Simulation summary

[BEEF-vdW] CdI2-type silicon disulfide (space group P-3m1, No. 164), uniaxial [11-20] strain of +1%, laterally clamped: theoretical bandgap energy = 1.49 eV
[HISS+SOC] niobium diarsenide (space group C2/m, No. 12), biaxially strained by -3% in the (100) plane: theoretical bandgap energy = 0.00 eV; vs measured: unstrained NbAs2 (C2/m): band gap 0 eV (a metal, no gap)
[r2SCANh] PbSi3O8 (space group P2/m): theoretical bandgap energy = 2.62 eV
[DD-r2SCANH+SOC] InLiCs2Cl6 (space group P-3m1, No. 164), +0.75% strain applied along the [1-100] axis: theoretical bandgap energy = 7.17 eV